vdW-DF-cx predicts that TiSiCSn (space group R3m, No. 160) has a density of states N(E) averaged over approximately EF ± 0.2 eV of 0.681 states/eV per atom, a ⟨vF⟩ of 2.399 10⁵ m/s, a spin polarization around the Fermi energy of 11.41 % and a largest on-site spin moment of 0.149 Bohr magnetons. DFT-PBEsol predicts that TaSi₃C₄ (space group Pm, No. 6) has a density of states N(E) averaged over approximately EF ± 0.2 eV of 0.224 states/eV per atom. DFT-PBE gives NbWO₅ (space group I4mm, No. 107) (P = 6 GPa) a density of states N(E) averaged over approximately EF ± 0.2 eV of 0.269 states/eV per atom. optB88-vdW predicts that Ga₂NP (space group P6̄m2, No. 187) (remark: doubtful) has a density of states N(E) averaged over approximately EF ± 0.2 eV of 0.133 states/eV per atom. WC gives CaCuO2 (space group P4/mmm) a density of states N(E) averaged over approximately EF ± 0.2 eV of 0.180 states/eV per atom, a ⟨vF⟩ of 6.558 10⁵ m/s, a polycrystalline shear modulus in the Voigt-Reuss-Hill approximation of 75.21 GPa, a Young's modulus (Voigt–Reuss–Hill average) of 190.6 GPa, an elastic tensor component C11 of 331.0 GPa and an elastic tensor component C12 of 160.8 GPa. DFT (LDA) gives cubic Heusler Mn3Ge (space group Fm-3m) (remark: doubtful) a density of states N(E) averaged over approximately EF ± 0.2 eV of 1.025 states/eV per atom, a ⟨vF⟩ of 1.756 10⁵ m/s, a spin polarization around the Fermi energy of 68.99 % and a largest on-site spin moment of 2.265 Bohr magnetons. In experiments on Mn3Ge (D0_19, P63/mmc), the ordered moment is 2.4 μB (for Mn, 77 K, composition Mn3.4Ge). DFT-r2SCAN gives CrAu4 (space group I4/m) a density of states N(E) averaged over approximately EF ± 0.2 eV of 0.386 states/eV per atom, a spin polarization around the Fermi energy of 20.51 % and a largest on-site spin moment of 3.898 Bohr magnetons. When CrAu4 (I4/m) is measured, the ordered moment is 3.2 μB (Au4X structure, for Cr, literature magnetic measurement). DFT-PBE gives ordered Sn₀.₅Si₁.₅GeC (space group Pm, No. 6) (+1.6% (010) biaxial strain) a density of states N(E) averaged over approximately EF ± 0.2 eV of 0.063 states/eV per atom. DFT (LDA) predicts that Mn₂Co₄GeSb (space group R3̄m, No. 166) (remark: doubtful) has a density of states N(E) averaged over approximately EF ± 0.2 eV of 0.614 states/eV per atom. DFT-PBE gives CoZnTe₂ (space group R3̄m, No. 166) a density of states N(E) averaged over approximately EF ± 0.2 eV of 0.652 states/eV per atom, a ⟨vF⟩ of 4.296 10⁵ m/s, a polycrystalline shear modulus in the Voigt-Reuss-Hill approximation of 20.55 GPa, a Young's modulus (Voigt–Reuss–Hill average) of 55.05 GPa, an elastic tensor component C11 of 99.89 GPa and an elastic tensor component C12 of 50.85 GPa. DFT-PBEsol predicts that LiIn (space group R3̄m, No. 166) has a density of states N(E) averaged over approximately EF ± 0.2 eV of 0.456 states/eV per atom and a ⟨vF⟩ of 9.258 10⁵ m/s. PW91 predicts that Ru₂N (space group R3̄m, No. 166) ([0001]–[11̄00] shear strain: +1.8%) has a density of states N(E) averaged over approximately EF ± 0.2 eV of 1.090 states/eV per atom, a ⟨vF⟩ of 4.238 10⁵ m/s, a strain energy of 0.439 meV per atom and a τ_shear of 0.715 GPa. r²SCAN+rVV10 gives Ru₃Pb₂Se₂ (space group R3̄m, No. 166) a density of states N(E) averaged over approximately EF ± 0.2 eV of 0.522 states/eV per atom, a spin polarization around the Fermi energy of -39.21 % and a largest on-site spin moment of 0.641 Bohr magnetons. DFT-r2SCAN gives Pb₂CuS₃ (space group P6̄, No. 174) a density of states N(E) averaged over approximately EF ± 0.2 eV of 0.751 states/eV per atom. DFT (LDA) predicts that TiMoS₄ (space group P2/m, No. 10) has a density of states N(E) averaged over approximately EF ± 0.2 eV of 0.546 states/eV per atom. rev-vdW-DF2 predicts that H2CoO2 (space group P-3m1) (-0.8% biaxial strain in the (0001) plane) (remark: doubtful: the average over energy may be far from the value at the Fermi level itself, and can even change the other way) has a density of states N(E) averaged over approximately EF ± 0.2 eV of 0.876 states/eV per atom. DFT-PBE predicts that PtNiSi₂ (space group Pmc2₁, No. 26) (P = 5 GPa) has a density of states N(E) averaged over approximately EF ± 0.2 eV of 0.241 states/eV per atom. DFT-PBEsol predicts that LaZn (space group Pm3̄m, No. 221) has a density of states N(E) averaged over approximately EF ± 0.2 eV of 0.998 states/eV per atom and a ⟨vF⟩ of 4.422 10⁵ m/s. DFT (LDA) predicts that α-Hf has a density of states N(E) averaged over approximately EF ± 0.2 eV of 0.792 states/eV per atom. DFT (LDA) gives PtGe₃Se₃Te (space group P4/mmm, No. 123) (uniaxially strained by -1% along [110]) (remark: doubtful) a density of states N(E) averaged over approximately EF ± 0.2 eV of 0.255 states/eV per atom. DFT-PBE gives ordered W₀.₅Mo₀.₅ (space group Cmmm, No. 65) (uniaxially strained by -1.6% along [001]) a density of states N(E) averaged over approximately EF ± 0.2 eV of 0.541 states/eV per atom, a ⟨vF⟩ of 7.597 10⁵ m/s, a strain energy of 4.319 meV per atom and a uniaxial stress σ (positive in tension) of -5.545 GPa. LDA+SOC gives WIr (space group Pm3̄m, No. 221) a density of states N(E) averaged over approximately EF ± 0.2 eV of 1.618 states/eV per atom and a ⟨vF⟩ of 3.988 10⁵ m/s. DFT-PBE predicts that In₅Sn (space group C2/m, No. 12) (-0.75% (010) biaxial strain) has a density of states N(E) averaged over approximately EF ± 0.2 eV of 0.489 states/eV per atom, a strain energy of 0.247 meV per atom and a direction-averaged in-plane stress σip (positive for tension) of -0.192 GPa. DFT-PBE gives Hf₂CN (space group R3̄m, No. 166) (+1% (0001) biaxial strain) a density of states N(E) averaged over approximately EF ± 0.2 eV of 0.216 states/eV per atom and a ⟨vF⟩ of 9.157 10⁵ m/s. AM05 predicts that BaYAs (space group I4/mmm, No. 139) (-2% (110) biaxial strain) has a density of states N(E) averaged over approximately EF ± 0.2 eV of 0.949 states/eV per atom, a strain energy of 10.46 meV per atom and a direction-averaged in-plane stress σip (positive for tension) of -3.209 GPa. DFT-PBE predicts that TiAgAl₂ (space group P3m1, No. 156) (at the lattice parameters of TiNiAl₂) has a density of states N(E) averaged over approximately EF ± 0.2 eV of 0.867 states/eV per atom, a Drude ħω_p (rms average over x, y and z) of 3.817 eV, a Drude ħω_p (ab-plane component) of 3.821 eV, a (ρλ)_avg over directions of 10.81 10⁻¹⁶ Ω m², a ρλ perpendicular to the c-axis of 10.31 10⁻¹⁶ Ω m² and a ρ × λ parallel to the c axis of 11.96 10⁻¹⁶ Ω m². DFT-PBEsol predicts that HfTa₂NbC₄ (space group Cmmm, No. 65) has a density of states N(E) averaged over approximately EF ± 0.2 eV of 0.318 states/eV per atom. r²SCAN+rVV10 gives TiNb₂CN₂ (space group P3m1, No. 156) a density of states N(E) averaged over approximately EF ± 0.2 eV of 0.444 states/eV per atom. DFT-PBE gives NiCoIn (space group P6₃/mmc, No. 194) a density of states N(E) averaged over approximately EF ± 0.2 eV of 1.271 states/eV per atom, a spin polarization around the Fermi energy of -47.92 % and a largest on-site spin moment of 0.806 Bohr magnetons. DFT-PBE gives TiGe2TaO6 (space group P4/mmm) a density of states N(E) averaged over approximately EF ± 0.2 eV of 0.309 states/eV per atom. PBE+D3(BJ) predicts that Se (space group Pm3̄m, No. 221) has a density of states N(E) averaged over approximately EF ± 0.2 eV of 0.478 states/eV per atom, a ⟨vF⟩ of 16.36 10⁵ m/s and an energy relative to the P3221 phase of 100.5 meV per atom. DFT (LDA) predicts that K₂CoPdF₆ (space group P4/mmm, No. 123) (remark: doubtful: a missing or small moment may come from starting with too little spin, or none) has a density of states N(E) averaged over approximately EF ± 0.2 eV of 0.723 states/eV per atom and a spin polarization around the Fermi energy of -74.04 %.